Calculated properties

| formula | symmetry | system | theory | result | lab value |
|---|---|---|---|---|---|
| HfNiH | No. 2 | - | r2SCAN | density 11.87 g/cm³; cohesive energy 4.93 eV/atom; states at Fermi level 0.329 per eV per atom | - |
| Eu₂SiSe₄ | No. 4 | - | r2SCAN | computed band gap 0.42 eV | - |
| Ta₄B₂O₁₃ | No. 2 | - | PBE | volume 14.7 Å³ per atom | - |
| CsBiSiS₄ | No. 14 | - | r²SCAN+rVV10 | volume 27.9 Å³ per atom | volume = 27.98 Å³/atom (153 K, diffraction) |
| Rb₂LaUSe₄ | No. 10 | - | PBE | net moment 0.38 μB per atom | - |
| Tl₃ScF₆ | No. 225 | - | r²SCAN0 | net moment 0.00 μB per atom | - |
| SrP₂O₆ | No. 20 | - | r2SCAN | energy of formation -2.69 eV per atom | SrP2O6 (phase not stated): formation enthalpy = -587.5 kcal/mol, or -2.831 eV/atom (derived from vapour pressure data, Knudsen effusion) |
| ZnSO4 | I-4 | - | r2SCAN | electronic permittivity by r2SCAN 2.33 | - |
| TlFe₂CrO₆ | No. 146 | transition: Curie | r²SCAN+U fit to orders, Monte Carlo | Curie temperature by the fit to orders 479 K | - |
| orthorhombic IrSi | - | - | r2SCAN | shear modulus 95.1 GPa; Young's modulus 250 GPa | - |
| Cs₂NbSeBr₅ | No. 107 | - | HSE06 | computed band gap 2.19 eV | - |
| GeSiS₄ | No. 23 | - | HSE06 | computed least direct gap 3.50 eV | - |